Calculations on CsDyS2 (cesium dysprosium sulfide) (P6_3/mmc, hexagonal) with HSE06 yield a density of states within about 0.2 eV of the Fermi level of 0.730 states/eV per atom, a spin polarisation near the Fermi level of -100 % and a largest spin moment on one atom of 4.908 μB.
With vdW-DF-cx, we obtain for Mn6Ga2SnSi3 (manganese gallium tin silicide) (Cmmm, orthorhombic) a net magnetic moment of 0.83 μB per atom.
With PBEsol, we obtain for Ba2CdF2Se2 (P-4m2, tetragonal) a formation energy of -2.44 eV per atom.
Calculations on the Hf-Ti-Mn-Ni compound HfTiMnNi (P4mm, tetragonal) with HSE06 yield a formation energy of 0.02 eV per atom.
With PET-MAD-S 1.6 (machine-learned potential), we obtain for SSe4Sr5 (I4/mmm, tetragonal) (at p = 1 GPa) (remark: without LO-TO splitting) a highest zone-center phonon frequency of 246 cm⁻¹.
With HSE06, we obtain for magnesium orthogermanate (Imma, orthorhombic) (uniaxial strain ε = +2% along [001]) a lowest optical phonon at the zone centre (negative if imaginary) of 158.4 cm⁻¹.
With vdW-DF-cx, we obtain for HfV2N (hafnium vanadium nitride) (P4/nmm, tetragonal) a formation energy of -1.08 eV per atom.
With r2SCAN+rVV10, we obtain for Sc3Co6In2Ga (C2/m) a formation energy of -0.17 eV per atom.
With HSE06, we obtain for NiAuIn (F-43m) a formation energy of -0.05 eV per atom.
With PBEsol, we obtain for the Ir-Cu compound IrCu2 (C2/m, monoclinic) a volume of 12.4 Å³ per atom.
With GFN1-xTB (tight binding), we obtain for Nb2S (niobium sulfide) (P4/nmm, tetragonal) (remark: doubtful: it relaxed to a cell whose proportions differ from the given one's by over 8%) a lowest optical phonon at the zone centre (negative if imaginary) of 53.24 cm⁻¹.
Calculations on TaTiN (tantalum titanium nitride) (P4/nmm, tetragonal) with HSE06 yield a lowest optical phonon at the zone centre (negative if imaginary) of 113.3 cm⁻¹.
With PBEsol, we obtain for the La-Cu-In compound LaCu4In (Cmmm, orthorhombic) a formation energy of -0.20 eV per atom.
Calculations on ZrNi2Si2 (zirconium nickel silicide) (I4/mmm, tetragonal) with r2SCAN+rVV10 yield a theoretical band gap of 0.00 eV.
With PBEsol, we obtain for half-Heusler LuPtBi (F-43m) a density of states within about 0.2 eV of the Fermi level of 0.066 states/eV per atom, a shear modulus (Hill average) of 45.08 GPa, a Young's modulus (Hill average) of 118.2 GPa, an elastic constant C11 of 161.8 GPa, an elastic constant C12 of 75.20 GPa and an elastic constant C44 of 46.30 GPa.
Calculations on Rb3K2AgSb2 (rubidium potassium silver antimonide) (R-3m, rhombohedral) with LDA yield a volume of 35.5 Å³ per atom.
Calculations on Hg5S2Se3 (I-4m2, tetragonal) with r²SCAN yield a volume of 28.1 Å³ per atom.
With HSEsol+SOC, we obtain for AlGeSi6 (R3) (on the lattice of SnGeSi6) a theoretical band gap of 0.00 eV.
Calculations on the Hg-Pd-Au compound HgPdAu6 (I4/mmm, tetragonal) with SCAN yield a theoretical band gap of 0.00 eV.
Calculations on rutile germanium oxide (P4_2/mnm, tetragonal) with r2SCAN0 yield a volume of 9.1 Å³ per atom. In experiments on GeO2 (P42/mnm), the volume is 9.26 Å³/atom (diffraction).
With r²SCAN, we obtain for LaIn2O4I (P4/mmm) a formation energy of -2.01 eV per atom.
Calculations on YHfNb2Ge2 (yttrium hafnium niobium germanide) (P4mm, tetragonal) with PET-MAD-S 1.6 (machine-learned potential) yield a volume of 19.8 Å³ per atom.
With PET-MAD-S 1.6 (machine-learned potential), we obtain for the Ba-Au-In compound BaAuIn (P-6m2, hexagonal) an elastic constant C44 of 19.75 GPa, a Poisson's ratio (Hill average) of 0.338, a longitudinal speed of sound in a polycrystal of 2.781 km/s, a transverse speed of sound in a polycrystal of 1.375 km/s and an elastic Debye temperature of 145.6 K.
Calculations on Nb3MoV8 (P-4m2) with LDA yield a theoretical band gap of 0.00 eV.
With PBEsol, we obtain for RbAgInF6 (rubidium silver indium fluoride) (C2, monoclinic) a lowest optical phonon at the zone centre (negative if imaginary) of 59.73 cm⁻¹.
With OFR2, we obtain for the Y-Ru-Ga compound YRu2Ga3 (P6/mmm, hexagonal) a volume of 16.7 Å³ per atom.
With r²SCAN, we obtain for the Cu-In compound Cu2In (C2/c, monoclinic) (+2.4% biaxial strain in (010), no Poisson relaxation) a mean distance to the nearest neighbour of 2.675 Å, a shortest distance from In to its first shell of neighbours of 2.699 Å and a longest distance from In to its first shell of neighbours of 2.981 Å.
With r²SCAN, we obtain for the Ru-Cu compound Ru7Cu (Fm-3m, cubic) an electron-phonon coupling constant λ of 1.098 and an electrons' mean free path at 300 K of 2.252 nm.
Calculations on PtZnSi (platinum zinc silicide) (F-43m, cubic) with r²SCAN yield a formation energy of -0.46 eV per atom.
With PET-MAD-S 1.6 (machine-learned potential), we obtain for CdZn5S5Se (P3m1) a shear modulus (Hill average) of 28.47 GPa, a Young's modulus (Hill average) of 75.07 GPa, an elastic constant C11 of 108.2 GPa, an elastic constant C12 of 51.87 GPa, an elastic constant C13 of 42.08 GPa and an elastic constant C33 of 132.0 GPa.
Calculations on Si4GeSn3 (P2) with r²SCAN yield a lowest optical phonon at the zone centre (negative if imaginary) of 59.85 cm⁻¹.
Calculations on the Mo-Cu-Rh compound Mo2CuRh (P4/mmm, tetragonal) (lattice fixed to that of Mo2IrRh) with PBEsol yield a resistivity at 300 K of 34.9 μΩ cm.